Calculated properties

| formula | symmetry | case | experimental value | theory | calculated band gap Eg [eV] |
|---|---|---|---|---|---|
| geikielite (magnesium titanate) | - | - | band gap 3.7 eV (298 K) | MS2 | 3.98 |
| antifluorite potassium selenide | No. 225 | geometry from r2SCAN plus rVV10 nonlocal correlation | - | LC-ωPBE | 7.73 |
| bismuthinite (Bi2S3) | Pnma | on the r2SCAN+rVV10 structure | band gap 1.3 eV (orthorhombic) | B3LYP | 2.37 |
| jeppeite (potassium hexatitanate) | - | - | band gap 3.5 eV (powder) | r2SCANh | 4.21 |
| Ba₂GdInSe₅ | No. 36 | - | band gap 2.24 eV (diffuse reflectance) | HSE06+D3 | 2.03 |
| Tl₂SnS₃ | No. 12 | geometry from r2SCAN plus rVV10 nonlocal correlation | band gap 1.44 eV (monoclinic) | an optimally tuned hybrid with spin-orbit coupling | 1.38 |
| cubic boron antimonide | - | geometry optimized with r2SCAN | - | G0W0@PBE | 1.21 |